First-principles data

dimorphite (tetraarsenic trisulfide)
functional: r²SCAN+D4
formation enthalpy: -0.13 eV/atom

full-Heusler Co2MnGe
functional: PBEsol
net magnetization: 1.25 μ_B/atom
experimental value: saturation moment per atom 1.28 μB (L21, spontaneous magnetisation at 4.2 or 5 K)

CdTe (cadmium telluride), based on the r²SCAN-rVV10 crystal structure
functional: mBJ
calculated Eg^dir: 1.77 eV
experimental value: band gap 1.45 eV (bulk)

chalcopyrite ZGP (I-42d, no. 122)
functional: r²SCAN-L
volume per atom: 20.0 Å³ per atom
experimental value: volume 20.05 Å³/atom (diffraction)